DFT results

AgInS2 (P3m1), (11-20) surface, 6.1 Å film; DFT (LDA); electron affinity 4.87 eV
anatase HfO2 (I41/amd), (001) surface, 5.2 Å film; DFT (PBEsol); electron affinity 2.01 eV; vs measured: HfO2 (phase not stated): electron affinity 2.7 eV
(11-20)-oriented rhombohedral PbSnSe2 surface (R-3m, No. 166), 13.0 Å film; hybrid DFT (HSE06); electron affinity 3.58 eV
(1 0 0)-oriented orthorhombic TiSiO4 surface (Cmmm, No. 65), 15.6 Å film; DFT (PBE); electron affinity 6.49 eV
Li4AuCuSb2 (R3m), (11-20) surface, 11.3 Å film; DFT (PBEsol); electron affinity 3.43 eV
(0 0 1)-oriented c-Na3SbS4 surface, 10.7 Å film; DFT (PBEsol); electron affinity 4.18 eV
(1 0 0)-oriented orthorhombic Ga3PAs2 surface (Imm2, No. 44), 5.9 Å film; DFT (PBE); electron affinity 4.77 eV
ScNbN2Br2, two-dimensional crystal; HSEsol (remark: doubtful); electron affinity 5.97 eV
(1 0 0)-oriented tetragonal BaSrHf2O6 surface (I-42m, No. 121), 5.8 Å film; DFT (PBE); electron affinity 1.41 eV
(10-10)-oriented wurtzite MgS surface (P6_3mc, No. 186), 10.5 Å film; WC; electron affinity 3.33 eV
β-InSe, two-dimensional crystal, 1 layer; hybrid DFT (HSE06); electron affinity 4.08 eV; vs measured: InSe (layered, R3m): electron affinity 4.45 eV (few layers)
monoclinic Sn2Ge2SeTe3 (Pm, No. 6), two-dimensional crystal, 1 layer; HSE06@PBE (remark: doubtful: the step to a band edge, which was taken from another method's bands, may not hold here); electron affinity 3.43 eV
BAlN2 (P3m1), (11-20) surface, 7.1 Å film; DFT (PBEsol); electron affinity 2.55 eV
(1 1 0)-oriented InSb surface, 14.1 Å film; PBE+D3(BJ); electron affinity 4.11 eV; vs measured: electron affinity 4.59 eV (single crystal, (110) face, photoelectric threshold minus gap)
(1 0 0)-oriented orthorhombic In2BSb3 surface (Imm2, No. 44), 4.2 Å film; DFT (PBEsol); electron affinity 3.94 eV
(11-20)-oriented rhombohedral Ga5N2P2As surface (R3m, No. 160), 3.6 Å film; DFT (PBE); electron affinity 3.44 eV
BiSbS3, two-dimensional crystal; DFT (PBE); electron affinity 5.28 eV
(11-20)-oriented trigonal MgZn3S4 surface (P3m1, No. 156), 3.8 Å film; HSE06@PBE; electron affinity 2.88 eV
(0 1 0)-oriented monoclinic In2Ga3As4Sb surface (Cm, No. 8), 8.4 Å film; DFT (PBEsol); electron affinity 3.96 eV
GaAlNAs (P3m1), (11-20) surface, 10.8 Å film; DFT (r2SCAN); electron affinity 4.63 eV
HfSSe, two-dimensional crystal; rev-vdW-DF2; electron affinity 5.14 eV
Hg2SeTe (Pmc21), (110) surface, 3.9 Å film; r2SCAN+rVV10; electron affinity 4.16 eV
rhombohedral Bi2Te2S (R-3m, No. 166), two-dimensional crystal, 1 layer; r2SCAN+rVV10; electron affinity 4.39 eV
(0001)-oriented beta-Si3N4 surface, 4.4 Å film; DFT (LDA); electron affinity 4.86 eV; vs measured: Si3N4 (amorphous): electron affinity 2 eV
(3 1 1)-oriented cubic SrF2 surface (Fm-3m, No. 225), 10.6 Å film; DFT (PBEsol); electron affinity 0.85 eV
(0 1 0)-oriented M-type YTaO4 surface, 5.5 Å film; BLYP; electron affinity 2.72 eV
(0 1 0)-oriented orthorhombic ZnGeN2 surface (Pna2_1, No. 33), 6.4 Å film; DFT (PBEsol); electron affinity 4.38 eV
(1 0 0)-oriented orthorhombic KO3Cl surface (Pnma, No. 62), 6.9 Å film; DFT (PBEsol); electron affinity 0.93 eV
BiSb (R3m), (11-20) surface, 11.2 Å film; DFT (PBE); electron affinity 4.26 eV
corundum-type In2O3 (R-3c), (0001) surface, 9.8 Å film; DFT (PBE); electron affinity 5.10 eV; vs measured: In2O3 (Ia-3): electron affinity 4.3 eV
α-SnO (P4/nmm), sheet, 2 layers; r2SCAN+rVV10; electron affinity 3.53 eV; vs measured: SnO (P4/nmm): electron affinity 3.8 eV (printed film about 4 nm thick, UPS)
(1 1 0)-oriented zinc-blende MgSe surface, 16.8 Å film; DFT (r2SCAN); electron affinity 3.15 eV